Q: What does HSE06+D3 give for KSiH3 (Pnma)?
A: The calculated bandgap is 3.00 eV.

Q: What does r2SCAN give for Sc2B3C2 (Cmmm)?
A: The density is 3.34 g/cm³, the decomposition energy ΔEd (compound minus competing phases) is 47 meV/atom and the N(EF) is 0.28 per eV per atom.

Task: estimate the r2SCAN result for Mg2Pd3Au (P4/mmm).
Answer: rms group velocity of electrons at the Fermi energy 7.80 10⁵ m/s, Drude plasma frequency for E ∥ a 5.71 eV, plasma frequency along the b axis 5.71 eV and unscreened plasma frequency along c 4.54 eV

Task: estimate the r2SCAN result for Ca2AlSi3 (Imm2).
Answer: electrical resistivity due to phonon scattering at room temperature in the direction of highest conductivity (r²SCAN plus any spin-orbit coupling correction) 24.68 μΩ·cm

Task: estimate the r2SCAN result for Na3V4O12 (P1).
Answer: net magnetic moment μ 0.00 Bohr magnetons per atom

Q: What does Meep, on r²SCAN give for Ba2AuCd5 (Amm2)?
A: The wire grid polarizer contrast ratio at 248 nm is 12.9 dB and the pass-axis transmittance of the wire grid at 248 nm is 39 %.

Q: What does HSE06 give for Te3Se (C2/m)?
A: The density is 6.60 g/cm³ and the decomposition energy ΔEd (compound minus competing phases) is 185 meV/atom.

Task: estimate the r2SCAN result for NiAs-type PtBi (P63/mmc).
Answer: atomic volume 23.0 Å³/atom
In experiments on it, the volume is 22.13 Å³/atom (diffraction).

Q: What does r2SCAN give for the (001) surface of As2S5 (Fdd2) (remark: may be polar)?
A: The surface formation energy is 0.19 J m-2.

Task: estimate the r2SCAN result for LaPd2In2 (P21/m).
Answer: net magnetic moment μ 0.00 Bohr magnetons per atom

Q: What does r²SCAN+rVV10 give for Pt3Te2 (R32)?
A: The density is 13.33 g/cm³, the decomposition energy ΔEd (compound minus competing phases) is 49 meV/atom, the E_coh is 4.92 eV atom⁻¹ and the N(EF) is 0.30 per eV per atom.

Q: What does r2SCAN give for Er2Hf2O7 pyrochlore?
A: The density is 9.53 g/cm³ and the decomposition energy ΔEd (compound minus competing phases) is 61 meV/atom.

Q: What does r²SCAN+rVV10 give for Cs2InBr5 (I4mm)?
A: The density is 4.04 g/cm³, the decomposition energy ΔEd (compound minus competing phases) is 41 meV/atom and the E_coh is 3.00 eV atom⁻¹.

Q: What does r2SCAN give for CrGeO4 (Cmmm)?
A: The calculated bandgap is 0.00 eV.

Q: What does phonons at Γ and the response to a field (r²SCAN+rVV10) give for B1 MgS (temperature: 300, bands: hse06, carriers: holes, doping: 19)?
A: The static permittivity entered in the AMSET transport calculation is 13.8 and the effective polar optical phonon energy is 51 meV.

Q: What does r2SCAN give for BaPtGaSn2 (I4mm)?
A: The formation energy is -0.74 eV atom⁻¹.

Task: estimate the r2SCAN result for Ba3Hf2O7 (I4/mmm).
Answer: calculated smallest valence-to-conduction band separation at the same k-point 4.26 eV

Q: What does r2SCAN give for the (013) face of MgFeCo (Imma)?
A: The surface formation energy is 1.75 J m-2.

Q: What does r2SCAN give for Rb3Ag3P2 (R-3m)?
A: The bulk modulus is 26 GPa.

Task: estimate the vdW-DF3-opt2 result for TaTe5 (Cmcm).
Answer: density 7.46 g/cm³, decomposition energy ΔEd (compound minus competing phases) 52 meV/atom and N(EF) 0.49 per eV per atom

Task: estimate the r2SCAN result for the (210) surface of TlGaCl4 (Pnma).
Answer: surface formation energy 0.08 J m-2

Q: What does r²SCAN, for the best-conducting or the mean polarisation give for 1T-PdSe2 (P-3m1)?
A: The lowest plasmon energy for the most conductive or the average polarisation is 5.55 eV.

Q: What does r2SCAN give for the (101) face of SrCaZn (Pnma)?
A: The vacuum work function is 2.60 eV.

Q: What does r²SCAN+rVV10 give for Cs3Ag3As2 (R-3m)?
A: The net magnetic moment μ is 0.00 Bohr magnetons per atom.

Task: estimate the r2SCAN result for Cu2WO5 (C2/m).
Answer: density 6.04 g/cm³, decomposition energy ΔEd (compound minus competing phases) 69 meV/atom and E_coh 5.22 eV atom⁻¹

Q: What does r²SCAN+U give for Bi2CuFeO6 (R3)?
A: The bulk modulus is 121 GPa.

Q: What does harmonic phonons in HSE06 (as a correction to r²SCAN's) give for Ba3Zr2O7 (I4/mmm)?
A: The average vibrational frequency calculated with the HSE06 hybrid functional is 265 cm⁻¹, the ZPE (HSE06) is 49.3 meV/atom, the HSE06 frequency of the lowest cell-doubling zone-boundary mode (imaginary modes shown as negative) is 30 cm⁻¹, the maximum phonon frequency (HSE06) is 792 cm⁻¹, the 1D u_rms (Zr, 0 K, HSE06) is 0.0316 Å and the HSE06-calculated mean force constant of the zirconium sublattice is 353 N/m.

Task: estimate the Boltzmann equation in r²SCAN result for quartz-type BPO4 (P3121).
Answer: wave-like tunneling fraction of the lattice thermal conductivity at room temperature from the Boltzmann transport equation with r2SCAN 3.70 %, κL,max/κL,min at room temperature (r2SCAN, BTE) 2.18, minimum over directions of the lattice thermal conductivity κl at room temperature from r2SCAN Boltzmann transport 9.96 W/m-K, mean fractional phonon linewidth at room temperature from r²SCAN Boltzmann transport calculations 1.08 % and orientationally averaged κ_lat at room temperature from r2SCAN 13.86 W/m-K

Q: What does PBEsol, with HSE06's band energies give for defect chalcopyrite CdAl2Te4 (I-4)?
A: The acoustic scattering fraction of the p-type resistivity ρac/ρ (nearest 5%) is 5 %, the momentum scattering time of holes is 34 fs, the c-axis hole mobility (tetragonal, trigonal or hexagonal crystal) is 70 cm² V⁻¹ s⁻¹, the hole mobility along the highest-mobility axis (full matrix elements) is 94 cm² V⁻¹ s⁻¹, the p-type Seebeck coefficient magnitude predicted by that model for 10¹⁸ carriers/cm³ is 400 μV K⁻¹ and the hole DOS effective mass from the HSE06 band structure is 0.56 m_e.

Q: What does HSE06 give for SrCu2GeSe4 (Ama2)?
A: The calculated bandgap is 1.70 eV.

Q: What does Boltzmann equation in PET-MAD, on a structure that the potential relaxed and DFT didn't give for Be2Sn2AsP3 (C2) (temperature: 300)?
A: The MLIP-BTE ⟨κ_lat⟩ at room temperature is 25.45 W/m-K, the lattice thermal conductivity (LTC) along the highest-LTC direction, MLFF-based BTE, 300 K is 25.87 W/m-K, the LTC in the most thermally resistive direction at room temperature from the phonon Boltzmann equation with MLIP force constants is 25.18 W/m-K, the ratio of largest to smallest principal lattice thermal conductivity at room temperature from the phonon Boltzmann equation with a machine-learnt potential is 1.03, the mean phonon thermal conductivity κph at room temperature for isotopically pure material (Boltzmann transport, machine-learned force field) is 27.82 W/m-K and the average phonon broadening relative to mode frequency at room temperature from the BTE with a machine-learning force field is 0.40 %.

Task: estimate the HSE06 result for Sr3TeO6 (P21/c).
Answer: calculated bandgap 5.15 eV